First-principles data

Calculations on I2MoP2Re in Pmc21, no. 26 with MACE-MPA-0 (machine-learned potential) (remark: doubtful: it includes the strain energy of another functional's geometry) yield a formation energy of 0.0 eV/atom. Experimentally, AlN (P63mc) has a formation enthalpy of -318 kJ/mol (298 K, Kubaschewski thermochemical tables). With PET-OMAD-S (machine-learned potential), we obtain for AlN (aluminum nitride) a formation energy of -1.5 eV/atom. With SevenNet-l3i5 (machine-learned potential), we obtain for a (11-20)-oriented WC-type molybdenum mononitride surface (7.2 Å thin film) a surface energy of 1.7 J/m2. With DFT-LDA, we obtain for the (10-10) surface of Ti2NbN3 in P-3m1 (10.4 Å film) a density of states within about 0.2 eV of the Fermi level of 0.445 states/eV per atom.